## Li₂IrBr₆ (space group P3̄1m)
rVV10 results
formation energy per atom: -1.09 eV/atom

## ScNi (space group Pm3̄m)
HSE results
remark: doubtful: it includes the strain energy of another functional's geometry
formation energy per atom: -0.50 eV/atom
experiment: formation enthalpy -89.3 kJ/mol, or -0.463 eV per atom (give or take 0.024, by direct synthesis calorimetry)

## Co₂PdNi₂ (space group R3m)
TM results
remark: doubtful: it includes the strain energy of another functional's geometry
formation energy per atom: 0.08 eV/atom

## SrPd₂Sb (space group Pnma)
TM results
remark: doubtful: it includes the strain energy of another functional's geometry
formation energy per atom: -0.76 eV/atom

## YAu₈Al₂ (space group C2/m)
SG4 results
remark: doubtful: it includes the strain energy of another functional's geometry
formation energy per atom: -0.41 eV/atom

## Cu4Rh2Al9 (space group R3)
GGA-PBEsol results
formation energy per atom: -0.47 eV/atom

## Cu₃Ag₃Sn₂Sb₂ (space group Pm)
AM05 results
remark: doubtful: it includes the strain energy of another functional's geometry
formation energy per atom: 0.06 eV/atom

## Zr₂NbTe₆ (space group C2/m)
vdW-DF2 results
formation energy per atom: -0.67 eV/atom

## Hf₄Ni₇PdSn₄ (space group P4̄3m)
r2SCAN+rVV10 results
formation energy per atom: -0.52 eV/atom

## MoGeSi (space group P4/mmm)
PET-OMat-S (machine-learned potential) results
formation energy per atom: -0.27 eV/atom

## lithium hexafluorotitanate (Li₂TiF₆) (space group P3̄1m)
DFT-LDA results
formation energy per atom: -3.45 eV/atom

## Zr₂PdGa (space group P4/mmm)
r²SCAN results
formation energy per atom: -0.61 eV/atom

## MgCdTeSe (space group Cc)
GGA-PBEsol results
formation energy per atom: -0.74 eV/atom

## CsLaSnF₆ (space group P321)
rSCAN results
remark: doubtful: it includes the strain energy of another functional's geometry
formation energy per atom: -3.48 eV/atom

## Co₃Ni₃Cu₄ (space group P3m1)
MACE-MPA-0 (machine-learned potential) results
formation energy per atom: 0.02 eV/atom

## Cd5S2Te3 (space group Imm2)
r2SCAN+SOC results
remark: doubtful: it includes the strain energy of another functional's geometry
formation energy per atom: -0.64 eV/atom

## CaAg₆Ga₄ (space group P6̄m2)
vdW-DF3-opt1 results
formation energy per atom: -0.15 eV/atom

## Ba₈Zn₄N₄SbAs₂P (space group Cm)
HSE results
formation energy per atom: -0.82 eV/atom

## ZrTi2Si2 (space group P4/mbm)
GGA-PBEsol results
formation energy per atom: -0.82 eV/atom

## Ti₂Sn₃S₄Se₆ (space group Cm)
rev-vdW-DF2 results
remark: doubtful: it includes the strain energy of another functional's geometry
formation energy per atom: -0.72 eV/atom

## Cs₂NiH₄ (space group I4/mmm)
DFT-LDA results
remark: doubtful: it includes the strain energy of another functional's geometry
formation energy per atom: -0.28 eV/atom

## Ga5PAs4 (space group I-4m2)
r²SCAN results
formation energy per atom: -0.47 eV/atom

## MgCd₂Cl₆ (space group C2/m)
r2SCAN+D4 results
remark: doubtful: it includes the strain energy of another functional's geometry
formation energy per atom: -1.65 eV/atom

## PtCu2Ni4 (space group P-1)
N12 results
remark: doubtful: it includes the strain energy of another functional's geometry
formation energy per atom: -0.03 eV/atom